Calculated properties

With PET-OMat-S (machine-learned potential), we obtain for SrLa₂Sn₃O₉ (space group P3̄m1) (at 2.5 GPa) a mean atomic volume of 14.8 Å3/atom. With DFT-PBE, we obtain for CaFCl (space group P63/mmc) (-0.75% uniaxial strain along [1-100]) a mean atomic volume of 18.7 Å3/atom. In the lab, unstrained CaFCl (P4/nmm) shows a volume of 17.23 Å³/atom (diffraction). Calculations on ordered Sn₀.₂₅Si₀.₂₅Ge₀.₅ (space group R3m) (+1.6% biaxial strain in the (0001) plane) with DFT (LDA) yield a mean atomic volume of 24.8 Å3/atom. With PET-MAD-S 1.6+D3(BJ) (machine-learned potential), we obtain for HfSSe (space group C2/m) (at 4.5 GPa) a mean atomic volume of 21.5 Å3/atom. Calculations on cubic CsPbBr₃ (space group Pm3̄m) with DFT-PBEsol yield a mean atomic volume of 40.6 Å3/atom. In the lab, CsPbBr3 (Pm-3m) shows a volume of 40.45 Å³/atom (diffraction). Calculations on ordered Ba₀.₅Sr₀.₅TiO₃ (space group P4/mmm) (P4/mmm order with 33% unlike pairs) with PET-OMat-S (machine-learned potential) yield a mean atomic volume of 12.7 Å3/atom. Calculations on rock-salt SnSb (space group Fm-3m) (+3% biaxial strain in the (001) plane) with DFT-PBEsol yield a mean atomic volume of 29.5 Å3/atom. In the lab, unstrained SnSb (Fm-3m) shows a volume of 28.79 Å³/atom (diffraction). Calculations on Cd₅HgTe₆ (space group C2/m) (at 3 GPa) with PET-MAD-S 1.6 (machine-learned potential) yield a mean atomic volume of 26.8 Å3/atom.